{"compound": "Sc3HfN4", "space_group": "Cmmm", "method": "DFT-r2SCAN", "shear modulus [GPa]": 181, "Young's modulus [GPa]": 430}
{"compound": "Ti3TaC4", "space_group": "C2/m", "method": "DFT-r2SCAN", "shear modulus [GPa]": 215, "Young's modulus [GPa]": 513}
{"compound": "FeAlO3", "space_group": "C2/m", "method": "r2SCAN+U", "density [g/cm³]": 4.30, "energy above competing phases [meV/atom]": 63}
{"compound": "trigonal LaPbCaOF₅", "space_group": "P3m1, trigonal", "method": "PBE0", "volume [Å³/atom]": 15.7}
{"compound": "LaTaO4", "space_group": "Cmc21", "method": "DFT-HSE06", "volume [Å³/atom]": 13.7, "measured": "volume = 13.72 Å³/atom (diffraction)"}
{"compound": "orthorhombic AlCu₂Ca₂(211) slab", "space_group": "Immm, orthorhombic", "method": "DFT-r2SCAN", "surface energy [J/m2]": 0.89}
{"compound": "tetragonal Pt₂IrZr", "space_group": "P4/mmm, tetragonal", "method": "DFT-PBEsol", "volume [Å³/atom]": 15.7}
{"compound": "Ta4Si3N8", "space_group": "P63/mmc", "system": "(11-22) surface", "method": "DFT-r2SCAN", "surface energy [J/m2]": 1.67}
{"compound": "Tm2Ni3Si5", "space_group": "Ibam", "method": "DFT-r2SCAN", "bulk modulus [GPa]": 149}
{"compound": "orthorhombic PaLaO₄", "space_group": "Pbcm, orthorhombic", "method": "DFT-HSE06", "calculated least direct gap [eV]": 4.70}
{"compound": "BaMg3Sb3", "space_group": "P63/mmc", "system": "(0001) surface", "method": "DFT-r2SCAN", "work function [eV]": 3.19}
{"compound": "rhombohedral SnIn₄Se₂S₆", "space_group": "R3m, rhombohedral", "method": "r2SCAN+rVV10", "density [g/cm³]": 4.89, "energy above competing phases [meV/atom]": 32, "cohesive energy [eV/atom]": 3.58}